Calculated properties

| compound | symmetry | system | method | remark | result | experiment |
|---|---|---|---|---|---|---|
| calcium ferrite-type CaAl2O4 | Pnma | at 12 GPa | DFT-r2SCAN | - | a 8.744 Å; cell parameter along the b axis 2.821 Å; c-axis length 10.15 Å; theoretical density 4.192 g/cc; avg. NN distance r_NN 1.943 Å; shortest O nearest-neighbour distance 1.863 Å | CaAl2O4 (Pnma): a = 8.92, b = 2.871, c = 10.316 Å (powder, X-ray diffraction, on the paper's own axes); CaAl2O4 (phase not stated) at ambient pressure: density = 2.981 g/cm³ (298 K, monoclinic) |
| CS2 | No. 136 | - | HSE12 | - | calculated E_g^dir 4.381 eV | - |
| TaO3 | Pm-3m | - | DFT-PBEsol | - | volume 15.1 Å³ per atom | - |
| 27H-SiC | - | [11-20] axis strained uniaxially by +1% | MACE-MPA-0 (machine-learned potential) | - | volume 10.6 Å³ per atom | unstrained SiC (R3m): volume = 10.33 Å³/atom (diffraction) |
| Ir2PtNi | No. 119 | - | RPA@r²SCAN | - | formation energy per atom 0.00 eV per atom | - |
| Sn2WMoS8 | No. 156 | [1-100] axis strained uniaxially by -1% | r²SCAN0 | doubtful: the step to a band edge, which was taken from another method's bands, may not hold here | calculated E_g^dir 2.271 eV | - |
| CuAgAl2Te4 | No. 1 | - | DFT-HSE06 | - | a 7.554 Å; cell parameter along the b axis 7.553 Å; c-axis length 8.737 Å; theoretical density 5.205 g/cc; avg. NN distance r_NN 2.600 Å; shortest Al nearest-neighbour distance 2.519 Å | - |
| B2 CdTe | - | - | DFT-r2SCAN | - | reflectance R at λ = 589 nm 48.46 %; refractive index at 589 nm 2.134; Im(ñ) at 589 nm 2.596; refractive index at 193 nm 1.388; Im(ñ) at 193 nm 2.105 | CdTe (F-43m): refractive index = 2.75 (at 1400 nm) |
| Mo2VSe2Te4 | No. 156 | biaxial ε_∥ = +2%, (0001) plane | DFT-HSE06 | - | calculated energy band gap 0.00 eV | - |
| NbMn3Ga2C2 | No. 156 | moments aligned ferromagnetically | DFT-PBEsol | - | volume 11.6 Å³ per atom | - |
| MgAgZn2Se4 | No. 1 | - | DFT-HSE06 | - | D(E) averaged from about 0.4 eV below to about 0.4 eV above E_F 0.351 states/eV per atom | - |
| PbGeTeO6 | No. 188 | lattice parameters set to BaGeTeO6 values | DFT-PBEsol | - | electron effective mass m* 0.37 m₀ | - |